tetragonal Au2Ag2Ga [P4/mbm], -3% uniaxial strain along [110] | optB88-vdW | density of states N(E) averaged over approximately EF ± 0.2 eV 0.304 states/eV per atom
monoclinic Sn3Ge3STe5 [Cm] | DFT (PBEsol) | ΔHf -0.19 eV per atom
antiperovskite Ca3SnO [Pm-3m], +1.5% biaxial strain in the (110) plane | PBE0 | calculated smallest direct gap 1.072 eV
cubic Co3As [Pm-3n] | SevenNet-0 (machine-learned potential) (remark: without LO-TO splitting) | highest Γ-point phonon frequency 303 cm-1
orthorhombic La3LuBiSb3 [Amm2], +1.5% biaxial strain in the (001) plane | PET-OMAD-S (machine-learned potential) (remark: doubtful: it relaxed to a cell whose proportions differ from the given one's by over 8%) | V/N 33.4 Å^3/atom
Ti2Ag [Cmmm] | vdW-DF-cx | net spin moment 0.17 μB per atom
tetragonal Co4Pd3 [I4/mmm] | r2SCAN meta-GGA | net spin moment 1.21 μB per atom
trigonal Au4CuIn5 [P3m1] | PET-OMat-S (machine-learned potential) | lowest zone-centre optic mode frequency (negative when imaginary) 16.92 cm-1
orthorhombic Y2ScZn6Al6 [Fmmm], +2.4% uniaxial strain along [001] | HSE06 hybrid DFT | density of states N(E) averaged over approximately EF ± 0.4 eV 0.238 states/eV per atom | strain energy per atom 4.579 meV atom⁻¹ | uniaxial stress (tension positive) 2.959 GPa
tetragonal CsKH2I4 [I422] | DFT (PBEsol) | lowest zone-centre optic mode frequency (negative when imaginary) 19.73 cm-1 | ε∞ (isotropic average) 3.491 | long-wavelength refractive index n∞ averaged over polarisation directions 1.868 | birefringence Δn (ne − no) -0.278
NiAs-type magnesium sulfide | SCAN0 | V/N 17.4 Å^3/atom; vs lab value: MgS (Fm-3m): volume 17.61 Å³/atom (diffraction)
BaSrCu3O5 [C2/m], C2/m order with 80% unlike pairs | SevenNet-l3i5 (machine-learned potential) | ΔHf -1.44 eV per atom
rhombohedral Sn2GeS6 [R-3] | r2SCAN+rVV10 | ΔHf -0.49 eV per atom
tetragonal Sr2CaNAs [P4/mmm] | r2SCAN meta-GGA | electron effective mass 0.17 m_0
SrSiO3 [Pm-3m] | DFT (PBEsol) | V/N 9.8 Å^3/atom; vs lab value: SrSiO3 (C2/c): volume 14.92 Å³/atom (293 K, diffraction)
tetragonal Sc4CoCu3 [P4/mmm], -2.4% biaxial strain in the (001) plane | HSE06 hybrid DFT (remark: doubtful) | largest local magnetic moment (spin contribution) 1.477 Bohr magnetons
Mg2SnSiAs4 [I-4] | mTASK | median of the optical transition energies 5.437 eV
Hf2Ti2Al3 [P6/mmm], +3% uniaxial strain along [1-100] | LAK | density of states N(E) averaged over approximately EF ± 0.2 eV 0.407 states/eV per atom
CoNi2Zn [P4/mmm] | WC | net spin moment 0.61 μB per atom
orthorhombic ScTiCu [Cmmm] | DFT (PBEsol) | volumetric mass density 5.191 g/cm³ | mean nearest-neighbor separation 2.722 Å | a-axis length 4.294 Å | b-axis length 10.77 Å | c 4.325 Å | mean distance d_avg of the 12 nearest atoms from the Sc site 2.914 Å
triclinic C28H12F4N4O2S2 [P-1], at 2 GPa | HSEsol (remark: doubtful) | electron effective mass 1.55 m_0
Mo15Sn2Se19 [R-3c], -2% biaxial strain in the (0001) plane | r2SCAN meta-GGA (remark: without LO-TO splitting) | highest Γ-point phonon frequency 312 cm-1
orthorhombic RuF2I2 [Cmmm] | rVV10+SOC (remark: not the ground state) | largest local magnetic moment (spin contribution) 0.828 Bohr magnetons | magnitude of the largest atomic orbital magnetic moment 0.083 Bohr magnetons
orthorhombic SiGe [Pnnm], on the lattice of SiSn | DFT (PBEsol) | VRH shear modulus G 37.13 GPa | E_Hill 71.54 GPa | polycrystalline Poisson's ratio ν (Hill average) -0.037 | longitudinal wave velocity of the polycrystalline aggregate 4.789 km/s | vt (polycrystal) 3.446 km/s | θD from elastic constants 371.0 K